Simulation summary

* ZrCo₃B₂ (zirconium cobalt boride) (space group P6/mmm): r²SCAN (remark: without LO-TO splitting) ω_max(Γ) 659 cm-1
* CsAgF₃ (cesium silver fluoride) (space group I4/mcm): PBEsol electronic DOS in a window of about ±0.2 eV centered on the Fermi energy 0.226 states/eV per atom
* cubic fluorite tin dioxide: PBEsol (remark: doubtful: it includes the strain energy of another functional's geometry) energy relative to the rutile phase 224.4 meV/atom
* Nd-Fe-Ni compound NdFeNi₄ (space group P6̄m2): PBEsol net spin moment 1.10 μB per atom [experiment: NdFeNi4 (P6/mmm): saturation moment per atom = 0.895 μB]
* VWO5 (space group Pmn21), spins ferromagnetic: PBEsol atomic volume 12.6 A^3/atom
* Cd3ZnSe4 (space group Cmmm): LAK (remark: doubtful: it includes the strain energy of another functional's geometry) E_form -0.58 eV/atom
* Bi₂V₄O₁₁ (bismuth vanadium oxide) (space group C2/m): PBE+U unit-cell parameter a 14.51 Å, b lattice parameter 3.880 Å, c-axis lattice parameter 10.07 Å, angle between the a and c axes of the conventional cell 132.3 deg
* SnSi2O6 (space group C2), -1.6% biaxial strain in the (001) plane: vdW-DF-cx electron effective mass m* 0.58 m_0
* MnFeCo3Ni3 (space group R-3m), +1.5% biaxial strain in the (0001) plane, other dimensions held: PBEsol average nearest-neighbor distance 2.491 Å, minimum first-shell distance around Co 2.491 Å, longest Co–neighbour distance in the first coordination sphere 2.500 Å
* α-titanium (space group P6₃/mmc): r²SCAN atomic volume 17.3 A^3/atom [experiment: volume = 17.66 Å³/atom (diffraction)]
* stannite CZTSe, -2% uniaxial strain parallel to [001]: LDA atomic volume 22.1 A^3/atom [experiment: unstrained Cu2ZnSnSe4 (I-42m): volume = 22.93 Å³/atom (diffraction)]
* RbAlPBr (space group Cc), +0.5% biaxial strain parallel to (100): PBE+D3(BJ) electron effective mass m* 0.30 m_0
* GaAlAs₂ (gallium aluminum arsenide) (space group Cm), under biaxial strain of +2% in the (001) plane, other dimensions fixed: PBE0@PBE calculated band gap 1.94 eV
* SnSiC₂ (space group P4̄m2): PBE lowest ω_opt(Γ) (< 0 if imaginary) 237.2 cm-1
* ZrRu₃C (zirconium ruthenium carbide) (space group Pm3̄m): PBEsol electronic DOS in a window of about ±0.2 eV centered on the Fermi energy 0.292 states/eV per atom
* Hf-Pt-Ti compound HfPtTi (space group Pnma), 10 GPa: LDA electronic DOS in a window of about ±0.4 eV centered on the Fermi energy 0.981 states/eV per atom